crystal & symmetry & case & method & remark & net magnetic moment μ [μB/atom] & experiment \\
\hline
ScHfIrCo & No. 216 & - & MS-PBEl & - & 0.26 & - \\
MnSe2 & No. 164 & up-up-down spin configuration & HSE06 & - & 0.35 & MnSe2 (P-3m1): saturation moment per atom = 1.3 μB (monolayer, film, approximate, MBE-grown on GaSe-seeded GaAs) \\
MnPd4Cu3Ni & No. 42 & pressurized to 2 GPa & HSE06 & - & 0.62 & - \\
CsK2MnSe4 & I-42m & spins up-up-down & AM05 & - & 0.08 & - \\
PtPdNi3 & No. 44 & - & mBEEF & - & 0.62 & - \\
Mn3N & No. 182 & under biaxial strain of +0.8% in the (10-10) plane & PBEsol & - & 0.66 & - \\
MnGe & No. 191 & in the ferromagnetic phase & r²SCAN+rVV10 & - & 1.09 & MnGe (B20, P213): saturation moment per atom = 0.95 μB (in a saturating field, 5 K, approximate; field-induced technical saturation above about 13 T, helimagnet, magnetization curves) \\
CoNiZnO4 & Imma & - & BEEF-vdW & - & 0.14 & - \\
L10 CoPt & - & -2.25% equibiaxial strain in (001), other strain components zero & r2SCAN & - & 1.19 & unstrained CoPt (P4/mmm): net moment = 1.2 μB/atom \\
SrRuO3 & Imma & - & HSE06 & - & 0.40 & SrRuO3 (GdFeO3-type orthorhombic perovskite, Pnma): saturation moment per atom = 0.32 μB (approximate) \\
Co2PtNiN & No. 123 & pressurized to 10 GPa & M06-SX & - & 0.92 & - \\
RhCo6 & No. 12 & under biaxial strain of +1% in the (001) plane & PBEsol & - & 1.50 & - \\
Mn3WO6 & No. 148 & uniaxial strain ∥ [11-20]: -0.5% & Hartree-Fock & not the ground state & 1.50 & - \\
Mn3Ge & Pm-3m & spins up-up-down & OFR2 & - & 0.39 & Mn3Ge (D0_22, I4/mmm): saturation moment per atom = 0.23 μB (298 K, composition Mn3.4Ge) \\
Pt12CuNi2 & No. 87 & - & PBEsol & - & 0.11 & - \\
V2ZrS4Te2 & No. 164 & same cell size and shape as Hf2ZrS4Te2 & r²SCAN+rVV10 & - & 0.27 & - \\
Sm2CrMoO8 & No. 119 & - & PBEsol & - & 1.00 & - \\
TiRhCoCu & F-43m & - & PBEsol+SOC & - & 0.13 & - \\
BaPbCo2O6 & No. 187 & in the ferromagnetic phase & LAK & - & 0.20 & - \\
U2BiN2 & No. 139 & under biaxial strain of +1.6% in the (001) plane & LDA & - & 0.60 & - \\
FeNi6Cu & No. 123 & - & r²SCAN+SOC & - & 0.84 & - \\
Ag2CoI4 & No. 111 & parallel magnetic moments & rVV10 & - & 0.43 & - \\
CoCuAl4O8 & No. 216 & - & r2SCAN & - & 0.29 & - \\
Sr2OsBiO6 & No. 148 & - & r2SCAN & - & 0.30 & - \\